Computed values

According to r²SCANh, Zn2W3O8 (P213) has a formation energy of -1.90 eV/atom.
According to r²SCAN, Ti4BeN2 (Cmcm, orthorhombic) has a volume of 11.6 Å³/atom.
At the r²SCAN level, LiTlGe7 (P-43m, cubic) shows a volume of 23.0 Å³/atom.
According to r²SCAN, In2MoO6 (Pbcn) has a net magnetic moment of 0.00 μB/atom.
At the r²SCAN+U level, FeInHf2O6 (Pc, monoclinic) shows a net magnetic moment of 0.00 μB/atom.
At the r²SCAN level, cubic calcium metasilicate perovskite shows a volume of 9.1 Å³/atom. As measured, CaSiO3 (P-1) has a volume of 13.23 Å³/atom (diffraction).
At the r²SCAN+rVV10 level, MgBeTe2 (P41212, tetragonal) shows a calculated band gap of 2.70 eV.
At the HSE06+D3 level, LaCuSiTe4 (P4/nbm, tetragonal) shows a calculated band gap of 0.82 eV.
According to r²SCAN+U, InAlO3 (R3c, rhombohedral) (spin polarisation off) has a calculated band gap of 3.14 eV.
According to r²SCAN+U, Mg7MnV6O14 (R-3, rhombohedral) has a largest atomic moment of 4.21 μB, a magnetisation of 0.00 T and a lead of parallel spins over the best other order of -224 meV per magnetic atom.
According to r²SCAN+U, Mo20O49 (P1, triclinic) has a shear modulus of 25 GPa and a Young's modulus of 62 GPa.
According to r²SCAN+D4, arsenic selenide (As2Se3) (P21/m, monoclinic) has a density of 5.20 g/cm³ and an energy above competing phases of 25 meV/atom. In experiments on As2Se3 (amorphous), the density is 4.63 g/cm³.
At the r²SCAN level, GaZrO4 (C2/m, monoclinic) shows a calculated least direct gap of 3.20 eV.
According to r²SCAN, Heusler Co2TiSn (Fm-3m) has a density of 8.50 g/cm³, a cohesive energy of 4.72 eV/atom and a states at Fermi level of 0.214 per eV per atom. As measured, it has a density of 8.49 g/cm³ (AlCu2Mn type, X-ray density).
At the r²SCAN level, Fe6Pd (C2/m) shows a volume of 12.4 Å³/atom.
At the r²SCAN level, LaMoN3 (R-3, rhombohedral) shows a density of 6.63 g/cm³, an energy above competing phases of 187 meV/atom and a cohesive energy of 5.70 eV/atom.